First-principles data

formula, symmetry, method, E_f [eV per atom], experiment
Cd3InS4, #121, DFT (PBEsol), -0.52, -
YAs, P63/mmc, r2SCAN meta-GGA, -1.76, "YAs (Fm-3m): formation enthalpy -324 kJ/mol (298 K, thermochemical tables)"
BaErO6SrTa, #8, r2SCAN+rVV10, -3.56, -
AuBiNa4, #141, r2SCAN meta-GGA, -0.35, -
1T-TaS2, P-3m1, rev-vdW-DF2, -1.11, "TaS2 (hexagonal): formation enthalpy -354 kJ/mol, or -1.223 eV/atom (298 K)"
half-Heusler ScPtSb, F-43m, DFT (PBEsol), -1.19, -
Lu2S2Sc2Se2Te3, #2, r2SCANh, -1.73, -
Be5N6Si2, #25, HSE06 hybrid DFT, -1.21, -